Calculated properties

Within DFT (PBEsol), TlPbCl2Br [Pmma] is found to have a first-shell Cl bond distance (max.) of 3.330 angstrom.

Within DFT (PBEsol), Si2GeN4 [P1] is found to have a cell volume per atom of 11.1 Å3/atom.

cubic perovskite SrSnO3 was studied in HSEsol, where its calculated E_gap equals 3.06 eV. When SrSnO3 (perovskite, Pnma) is measured, the optical gap is 4.06 eV.

Within DFT (PBEsol), Sb2FeGaO6 [R3] (remark: doubtful: the k-points may have missed a band edge, or a crossing of bands) is found to have a reciprocal of the direction-averaged inverse hole effective mass of 2.029 mₑ.

Within DFT (PBE), TaSi (tantalum silicide) [Cmmm] is found to have a cell volume per atom of 15.9 Å3/atom.

Within PBEsol+D3(BJ), 6H-SiC ((0001) plane strained biaxially by +0.5%) is found to have a calculated E_gap of 1.92 eV. As measured, unstrained SiC (6H, P63mc) has a band gap of 3.02 eV (indirect).

Within DFT (PBEsol), ZrBeSi [P63/mmc] (-1% biaxial strain in the (11-20) plane) is found to have a cell parameter a of 3.689 angstrom, a cell length c of 7.081 angstrom, a ρ_calc of 5.071 g/cc, an average nearest-neighbor distance ⟨d_NN⟩ of 2.340 angstrom, a minimum first-shell distance around Zr of 2.755 angstrom and a first-shell Zr bond distance (max.) of 2.785 angstrom. In the lab, unstrained ZrBeSi (filled NiAs type, P63/mmc) shows a = 3.71, c = 7.19 Å (X-ray diffraction) and a density of 4.95 g/cm³ (X-ray diffraction).

Within PET-MAD-S 1.6+D3(BJ) (machine-learned potential), BeAl2P2S [P-6m2] is found to have a formation energy from the elements of -0.40 eV/atom.

Within PW91, NiFe intermetallic [C2/m] (+1.5% uniaxial strain parallel to [010]) is found to have a magnetic moment of 1.60 μB per atom. Experimentally, unstrained NiFe (alloy, Fm-3m) has a saturation moment per atom of 1.64 μB (magnetic induction).

SnMgSeTe [P3m1] was studied in PW91, where its conduction-band effective mass equals 0.22 mₑ.

Within PET-OMat-S (machine-learned potential), TiRuO3 [R3c] (remark: doubtful: it relaxed to a cell whose proportions differ from the given one's by over 8%; without LO-TO splitting) is found to have a highest phonon wavenumber at q = 0 (without LO–TO splitting) of 621 cm⁻¹.

Cd2ZnBr6 (cadmium zinc bromide) [P-3m1] was studied in PET-OMAD-S+D3(BJ) (machine-learned potential) (remark: without LO-TO splitting), where its highest phonon wavenumber at q = 0 (without LO–TO splitting) equals 200 cm⁻¹.

Ru4RhCo3 intermetallic [Pmm2] was studied in DFT (PBEsol), where its calculated E_gap equals 0.00 eV.

Within PET-MAD-S 1.6+D3(BJ) (machine-learned potential), ordered MoS1.5Se0.5 [P-3m1] is found to have an energy per atom referenced to the P3m1 atomic arrangement of 1.434 meV atom⁻¹.

Within PET-MAD-S 1.6 (machine-learned potential), BaBPF10 [P-62m] is found to have a formation energy from the elements of -3.33 eV/atom.

Within DFT (PBEsol), L11 CoPt (↑↓↑↓ spin stacking of (0001) planes) is found to have an average DOS within approximately ±0.4 eV of the Fermi level of 1.472 states/eV per atom, a largest local magnetic moment (spin contribution) of 1.743 μB and a relative energy (reference: run with ferromagnetic initial moments) of 80.54 meV per Co atom. In the lab, CoPt (P4/mmm) shows an ordered moment of 1.7 μB (for Co, on a powder).

Zr2N2ClBr [Pmm2] (-0.8% biaxial strain in the (001) plane) was studied in PBE+D3(BJ), where its cell volume per atom equals 20.3 Å3/atom.

Within DFT (r2SCAN), Sr3MnAlO6 (strontium manganese aluminum oxide) [C2/c] is found to have a magnetic moment of 0.36 μB per atom.

Within PBE+D3(BJ), MoWSe4 [P-6m2] is found to have a cell volume per atom of 19.7 Å3/atom.

Within PET-OMAD-S (machine-learned potential), ordered Sn0.4Ge0.6Se0.6Te0.4 [R3m] is found to have a lowest optical phonon frequency at Γ (imaginary shown as negative) of 37.06 cm⁻¹.

H2ZrTeO6 [R-3] was studied in HSE06@PBE, where its calculated smallest valence-to-conduction band gap at the same k-point equals 5.048 eV.

SiS2-type BeCl2 (+4.5% uniaxial deformation along [001], cell otherwise fixed) was studied in PBE0@PBE, where its calculated smallest valence-to-conduction band gap at the same k-point equals 8.700 eV.

A sheet of GeSb2Te4 (on the lattice of SnSb2Te4) was studied in HSE03, where its calculated E_gap equals 0.86 eV.

In3ScO6 (indium scandium oxide) [R32] was studied in DFT (PBE), where its energy per atom referenced to the R3 atomic arrangement equals -0.583 meV atom⁻¹.

Cd2BiCl (cadmium bismuth chloride) [P-6m2] was studied in PET-OMat-S (machine-learned potential), where its formation energy from the elements equals -0.36 eV/atom.

Within DFT (PBEsol), HfCoGa [P-62m] (-4.5% biaxial strain in the (10-10) plane) is found to have a cell length c of 3.114 angstrom, a ρ_calc of 12.20 g/cc, an average nearest-neighbor distance ⟨d_NN⟩ of 2.443 angstrom, a minimum first-shell distance around Hf of 2.517 angstrom, a first-shell Hf bond distance (max.) of 2.922 angstrom and a perpendicular strain ε_⊥ along the (10-10) normal of 4.223 %.

Sc2GaN3 (scandium gallium nitride) [Immm] was studied in DFT (PBE), where its lowest optical phonon frequency at Γ (imaginary shown as negative) equals 74.52 cm⁻¹, its ε_∞ (isotropic average) equals 9.854 and its polarization-averaged long-wavelength refractive index equals 3.139.

Hf3GeO8 [P-43m] (-2% biaxial strain in the (111) plane) was studied in HSE06@PBE, where its calculated smallest valence-to-conduction band gap at the same k-point equals 6.314 eV.

SnReS3Se [P3m1] (pressurized to 1 GPa) was studied in DFT-LDA, where its magnetic moment equals 0.14 μB per atom.

Within GFN1-xTB (tight binding), MoSi7C8 [R3m] is found to have a cell volume per atom of 11.6 Å3/atom.

ordered In0.5Ga0.25Al0.25Sb [Cm] was studied in DFT (PBE), where its lowest optical phonon frequency at Γ (imaginary shown as negative) equals 34.81 cm⁻¹.

Within PET-MAD-S 1.6 (machine-learned potential), ordered Sr0.5Ca0.5F2 [R-3m] is found to have a cell volume per atom of 14.9 Å3/atom.